DFT results

We ran r²SCAN on FeRh4Al3 [I4/mmm] and found that its theoretical band gap is 0.0 eV.
When Ba3Lu2O5Se [P4/mmm] is calculated with HSE, the theoretical band gap is 3.6 eV.
When KAgSe [P4/nmm] (start: HSE06) is calculated with GW (G0W0 from HSE06), the theoretical band gap is 1.9 eV.
We ran r²SCAN on LaRhP [P6_3/mmc] and found that its theoretical band gap is 0.0 eV. In experiments on LaRhP (phase not stated), the band gap is 0 eV (a metal, no gap).
When BaPtC2 [P4/nmm] is calculated with HSE, the theoretical band gap is 1.4 eV.
We ran r2SCAN+rVV10 on LuYCl6 [R3] and found that its theoretical band gap is 5.2 eV.
We ran r2SCAN+rVV10 on AgSbS2 [R3] and found that its theoretical band gap is 1.2 eV. Experimentally, AgSbS2 (phase not stated) has a band gap of 1.73 eV.
We ran DD-r2SCANH with spin-orbit coupling on Na2CuAlAs2 [Ibam] and found that its theoretical band gap is 1.7 eV.
We ran DD-r2SCANH with spin-orbit coupling on potassium lanthanum fluoride [I4_1/amd] and found that its theoretical band gap is 12.4 eV.
When ScAlCrTiO6 [P1] is calculated with r2SCAN+U, the theoretical band gap is 1.4 eV.
When NaMoF4 [P2/c] is calculated with r²SCAN, the theoretical band gap is 2.9 eV.
When PdAuGa4 [R-3m] is calculated with r²SCAN, the theoretical band gap is 0.0 eV.
We ran HSE on KNaSO4 [P3m1] and found that its theoretical band gap is 7.1 eV.
We ran r2SCAN+rVV10 on NaH2F3 [P-1] and found that its theoretical band gap is 8.2 eV.
We ran r2SCAN+U on Fe2OCl4 [P-1] and found that its theoretical band gap is 2.7 eV.
We ran HSE on PdB2S4 [C2/m] and found that its theoretical band gap is 2.1 eV.
We ran GGA-PBE on Pb2(BO3)I [P321] and found that its theoretical band gap is 3.0 eV.
When La2Th5O13 [R-3m] is calculated with r²SCAN, the theoretical band gap is 4.5 eV.
We ran HSEsol on cesium tetraiodocadmate [I-42m] and found that its theoretical band gap is 4.1 eV.
We ran HSE on CaZr3Se6Cl2 [R-3m] and found that its theoretical band gap is 1.2 eV.
We ran r2SCAN+rVV10 on CsFeSe2 [I-42d] and found that its theoretical band gap is 1.0 eV.
When YAgTe2 [Fd-3m] is calculated with HSE, the theoretical band gap is 1.7 eV.
When La2CuTiO6 [P-1] is calculated with r²SCAN, the theoretical band gap is 1.1 eV.
When copper indium telluride [I-42d] is calculated with HSE, the theoretical band gap is 1.0 eV. Measurements on CuInTe2 (I-42d) find a band gap of 1.0 eV.